Calculated properties

DFT-r2SCAN predicts that ordered In0.5Al0.5BO3 in R-3 has a bulk elastic modulus of 199 GPa.
DFT-r2SCAN predicts that V24Si24SbAs22Te in P4mm has a heat of formation of -0.44 eV atom⁻¹.
DFT-r2SCAN gives a pyrochlore Ru2In2O7(2 1 1) slab (remark: may be polar) a surface formation energy of 1.56 J/m^2.
DFT-r2SCAN predicts that Ce2Tl2O7 in Fd-3m has an elastic shear modulus of 40 GPa and a Young modulus of 110 GPa.
DFT-r2SCAN predicts that YAsO4 in P4/nbm has a V/N of 11.6 A^3/atom. Experimentally, YAsO4 (I41/amd) has a volume of 12.40 Å³/atom (diffraction).
DFT-r2SCAN gives a neutral S vacancy (V_S) in Li3SiS in R-3m (S-rich) a defect formation enthalpy ΔH_f of 5.11 eV.
r2SCAN+rVV10 gives Nd2YMgO5Cl in P21/c a V/N of 14.6 A^3/atom.
DFT-r2SCAN predicts that ordered Mg0.2Cd0.8O in I4/m has a bulk elastic modulus of 149 GPa.
DFT-r2SCAN gives NiCo3Y2Si4 in P-4m2 (remark: the magnetic order is undecided) a magnetization M of 0.13 Bohr magnetons per atom.
DFT-r2SCAN predicts that the (20-25) surface of AgAu3Sc4O8 in R-3m has a surface formation energy of 1.16 J/m^2.
DFT-r2SCAN predicts that interstitial H in Zr3Ir3SiP2 in Pnma has an E_bind (single H interstitial) of -0.09 eV.
a hybrid's calculation of manganese's light (HSE06 ΔSCF on r2SCAN+U's structure, scaled to measurement) predicts that Ta2Zn4O9 in Pbcn has a Mn²⁺ photoluminescence (PL) energy of 1.69 eV.
DFT-r2SCAN gives ordered ZnSe0.75S0.25 in R3m a mass per unit volume of 5.02 g cm⁻³, a formation energy ΔE_cp relative to the most competing phases of 9 meV per atom and a cohesive energy per atom of 2.93 eV atom⁻¹.
DFT-r2SCAN predicts that the (001) surface of WRu2Ir in Cmcm has a surface formation energy of 2.87 J/m^2.
DFT-r2SCAN predicts that Ta4Ir4LaSr7O24 in P1 has a V/N of 12.7 A^3/atom.
DFT-r2SCAN predicts that AgInSi2O6 in C2/c has a heat of formation of -2.29 eV atom⁻¹.
DFT-r2SCAN gives Fe6MoAs4 in I4mm a V/N of 17.5 A^3/atom.
DFT-r2SCAN gives TaBe4NaO7 in P63mc a mass per unit volume of 5.12 g cm⁻³, a formation energy ΔE_cp relative to the most competing phases of 15 meV per atom and a cohesive energy per atom of 6.33 eV atom⁻¹.
DFT-r2SCAN predicts that a ZrPbCa2O6(1 0 0) slab in P21/c has a surface formation energy of 1.19 J/m^2.
DFT-r2SCAN predicts that Zr2O3(TeO3) in P21 has a mass per unit volume of 5.74 g cm⁻³, a formation energy ΔE_cp relative to the most competing phases of 90 meV per atom and a cohesive energy per atom of 6.18 eV atom⁻¹.
r2SCAN+rVV10 gives Tl2ThBr6 in P21/c a magnetization M of 0.00 Bohr magnetons per atom.
r2SCAN+rVV10 predicts that Ta3CdCaTl3O14 in R-3m has a mass per unit volume of 8.84 g cm⁻³ and a cohesive energy per atom of 5.69 eV atom⁻¹.
DFT-HSE06 predicts that LiSn2O6H3 in Cm has a theoretical direct gap E_g^dir of 4.89 eV.
DFT-r2SCAN predicts that Sn4ZnPt5Pd4Sc5 in Imm2 (remark: with spin-orbit coupling) has a formation energy ΔE_cp relative to the most competing phases of 56 meV per atom.
r2SCAN+U gives Re2Ti3O10 in P42/mnm a V/N of 10.7 A^3/atom.
DFT-r2SCAN gives BaY2Pd3 in Cmcm a surface energy γ of the lowest-energy face in its most stable termination of 0.22 J/m^2 and a work function Φ for the most stable facet and termination of 1.90 eV.
DFT-r2SCAN gives a Cu2Mg3(2 1 0) slab in P4132 a vacuum work function of 3.56 eV.
DFT-r2SCAN gives GaRbSe2 in C2/c a theoretical VBM–CBM gap of 2.33 eV.
DFT-r2SCAN predicts that Al3IrTa2 in Pm has a bulk elastic modulus of 203 GPa.
DFT-HSE06 predicts that sodalite-type LaB3C3 has a theoretical direct gap E_g^dir of 2.51 eV.
r2SCAN+rVV10 gives TlGaF6 in R-3 (remark: or more) a smallest splitting between the lowest and next conduction bands near the conduction band minimum of 5.00 eV and a CB to CB+1 separation ΔE at the CBM k-point of 5.00 eV.
DFT-HSE06 predicts that ordered Hf0.5Zr0.5O2 in P-4m2 has a theoretical direct gap E_g^dir of 6.05 eV, a theoretical electronic band gap E_g with SOC included of 5.97 eV, a mass per unit volume of 8.31 g cm⁻³ and a formation energy ΔE_cp relative to the most competing phases of 42 meV per atom.